DFT results

Experimentally, MnAs (hexagonal NiAs-type, P63/mmc) has a saturation moment per atom of 1.7 μB (single crystal, 0 K, magnetization). Within r2SCAN meta-GGA, manganese arsenide (MnAs) (P63/mmc, #194) is found to have a total magnetic moment per atom of 1.98 μ_B/atom.